According to perturbation theory (r2SCAN), monoclinic gallium sesquisulfide in Cc has an ion-clamped dielectric constant passed to AMSET of 5.5.
At the r2SCAN+rVV10 level, Ag2CuAsSe4 in I-4 shows a heat of formation of -0.11 eV per atom.
At the r2SCAN+rVV10 level, PbBi6O12 in R-3 shows a crystallographic density D_x of 9.45 g/cc, an energy relative to competing phases of 82 meV/atom, an energy of cohesion of 3.90 eV per atom and a density of states at the Fermi level of 0.48 per eV per atom.
At the r2SCAN+rVV10 level, Sc5Au3 in P6_3/mcm shows a net spin moment of 0.00 Bohr magnetons per atom.
At the r2SCAN level, YPdGa in Pnma shows a Fermi velocity v_F of 4.42 10⁵ m/s.
At the phonons alone in r2SCAN, at 300 K level, Mg3Rh4B2 in P2/m shows a conduction-electron mean free path at 300 K calculated with r2SCAN plus any correction for spin-orbit interaction of 14.7 nm and a r2SCAN electron-phonon resistivity at 300 K, SOC-corrected where applicable of 15.00 micro-ohm cm.
At the r2SCAN+rVV10 level, the (10-10) surface of Ti3AlC2 in P63/mmc shows an E_vac − E_F of 3.99 eV.
At the r2SCAN level, NaBiTe2 in I4_1/amd shows an optical dielectric constant of 34.12.
According to Boltzmann equation in r2SCAN+rVV10, AgCuHgSnTe4 in I-4 has a proportion of κ_L due to wave-like phonon tunnelling at 300 K (Boltzmann equation, r2SCAN) of 5.42 % and a mean phonon Γ/ω at 300 K (r2SCAN BTE) of 4.08 %.
According to the Boltzmann equation for a metal (on r2SCAN's electron-phonon coupling, with PBEsol's spin-orbit correction), Sr2PdPt2 in Immm has a conduction-electron mean free path at 300 K calculated with r2SCAN plus any correction for spin-orbit interaction of 15.4 nm, a r2SCAN electron-phonon resistivity at 300 K, SOC-corrected where applicable of 25.18 micro-ohm cm, an electrical resistivity of a square nanowire 8 nm wide at 300 K (r2SCAN, with any SOC correction) of 38.6 micro-ohm cm, an electron Drude lifetime τ_D at T = 300 K from r2SCAN, with spin–orbit correction if any of 21.1 fs, a ratio of the resistivity along the least conductive direction to that along the most conductive of 1.84 and an intrinsic (phonon-limited) resistivity along the easy transport direction at 300 K of 20.84 micro-ohm cm.
According to r2SCAN, LaPr3Al4O12 in R32 has a heat of formation of -3.57 eV per atom.
According to r2SCAN, Ti2Nb8Mo in C2/m has a volume of 17.6 Å^3/atom.
At the r2SCAN level, KTbSe4 in P4/nbm (remark: 4f levels left out) shows a calculated bandgap energy of 0.77 eV. Measurements on it find a band gap of 1.65 eV (UV-vis reflectance).
At the r2SCAN level, Ga2Al4O9 in P-3c1 shows a heat of formation of -2.89 eV per atom.
At the HSE06+D3 level, Er2SiBr2 in P-3m1 (remark: 4f levels left out) shows a calculated minimum direct energy gap of 0.70 eV.
At the Boltzmann equation in r2SCAN level, Zn4TeSe3 in R3m shows a proportion of κ_L due to wave-like phonon tunnelling at 300 K (Boltzmann equation, r2SCAN) of 1.51 %, a κ_L anisotropy (max/min) at 300 K from the r²SCAN phonon BTE of 1.27, a lowest directional κ_L at 300 K (r2SCAN, phonon BTE) of 9.85 W/m·K, a mean relative phonon linewidth at 300 K (r2SCAN) of 1.0 % and a BTE-calculated mean phonon thermal conductivity κ_ph at 300 K using the r²SCAN functional of 11.61 W/m·K.
According to r2SCAN, alpha-TiO in C2/m has a crystallographic density D_x of 4.95 g/cc, an energy relative to competing phases of 55 meV/atom, an energy of cohesion of 6.51 eV per atom and a density of states at the Fermi level of 0.12 per eV per atom. Experimentally, it has a density of 4.93 g/cm³ (α, monoclinic, theoretical density). Experimentally, TiO (phase not stated) has a cohesive energy of 6.4197 eV per atom (standard enthalpy of atomisation at 298 K).
At the Boltzmann equation in PBEsol level, mariinskite (beryllium chromite) (temperature: 300) (remark: without scattering by spins) shows a mean κ_L at 300 K (BTE, PBEsol) of 34.25 W/m·K, a phonon thermal conductivity κ_ph in the direction where it is lowest, from the Boltzmann equation with the PBEsol functional at 300 K of 31.42 W/m·K and a PBEsol-BTE phonon thermal conductivity anisotropy factor (maximum/minimum) at T = 300 K of 1.24.
According to r2SCAN+rVV10, half-Heusler zirconium nickel tin has a crystallographic density D_x of 7.87 g/cc, an energy relative to competing phases of -192 meV/atom and an energy of cohesion of 5.52 eV per atom. When it is measured, the density is 7.81 g/cm³ (MgAgAs type, X-ray density, X-ray powder diffraction).
According to r2SCAN, the (113) surface plane of Ba3Ag3Zn in C2/m has an E_vac − E_F of 2.53 eV.
At the r2SCAN+DMFT at 600 K with a fixed double counting level, Mn3Fe13 in Amm2 shows a sensitivity of the electrical resistivity to a factor-of-ten decrease in the assumed scattering rate of 9 %, a paramagnetic PF (DMFT, 600 K) of 0.0 μW/(cm K²) and a κ_el (DMFT, PM phase, T = 600 K) of 18.6 W/m·K.
At the Boltzmann equation in r2SCAN+rVV10 level, As2OS2 in P-1 shows a proportion of κ_L due to wave-like phonon tunnelling at 300 K (Boltzmann equation, r2SCAN) of 11.00 %, a κ_L anisotropy (max/min) at 300 K from the r²SCAN phonon BTE of 2.55, a lowest directional κ_L at 300 K (r2SCAN, phonon BTE) of 1.22 W/m·K, a mean phonon Γ/ω at 300 K (r2SCAN BTE) of 2.40 % and a BTE-calculated mean phonon thermal conductivity κ_ph at 300 K using the r²SCAN functional of 2.03 W/m·K.
According to G0W0 from r2SCAN, RbNb4HO5 in P4/mmm has a reduction in band dispersion at E_F by G₀W₀ corrections to r²SCAN of -3 %, a width of the occupied bands in r²SCAN-based single-shot GW of 8.77 eV and a quasiparticle residue Z_F at the Fermi surface in G₀W₀ starting from r2SCAN of 0.657.
At the r2SCAN level, CrPd4 in I4/m shows a charge-current spin polarization P_j (majority spin positive) of 0.00 %, a minimum plasma frequency over all directions of 3.93 eV, a highest Drude plasma frequency along any direction of 4.18 eV, a ρλ figure of merit of 10.9 10⁻¹⁶ Ω m², a resistivity–mean free path product along the most favorable axis of 9.3 10⁻¹⁶ Ω m² and a ρλ along the worst axis of 11.9 10⁻¹⁶ Ω m².
At the r2SCAN level, Ca10(PO4)6Se in P-3 shows a shear modulus G of 45 GPa and a Young's modulus of 116 GPa.
According to r2SCAN+rVV10, PbSn3Se4 in Pm has a net spin moment of 0.00 Bohr magnetons per atom.
According to r2SCAN, CoZn4 in P2_13 has a maximum on-site magnetic moment of 1.14 μ_B, a magnetization of 0.00 T, a magnitude of the spin polarization at the Fermi level of 0.00 % and an energy of the lowest non-ferromagnetic order relative to the ferromagnetic state of -19 meV per magnetic atom.
According to r2SCAN, RbNa2NbO4 in P2_1/m has a net spin moment of 0.00 Bohr magnetons per atom.
At the PBEsol+U level, Sr2RhO3 in Immm (remark: without LO-TO splitting) shows a top zone-centre optical mode of 724 cm-1.
According to r2SCAN, the (310) surface of Mn2Ga5 in P4/mbm has an E_vac − E_F of 4.36 eV.
At the r2SCAN level, Pa2Co2Al in P4/mbm shows a B_0 of 143 GPa.
At the r2SCAN+U+rVV10 level, chromium(III) bromide in P6_3/mcm (remark: without scattering by spins) shows an a-axis lattice thermal conductivity κ_lat at 300 K (r2SCAN+U, phonon BTE) of 0.78 W/m·K, a κ_lat,b (300 K, BTE, r²SCAN+U) of 0.78 W/m·K, a r²SCAN+U Boltzmann transport lattice thermal conductivity κ_lat along [001] at 300 K of 15.89 W/m·K, an average κ_L at 300 K without isotope scattering (r2SCAN+U, phonon BTE) of 5.94 W/m·K and a largest principal value of the r2SCAN+U BTE lattice thermal conductivity tensor at 300 K of 15.89 W/m·K.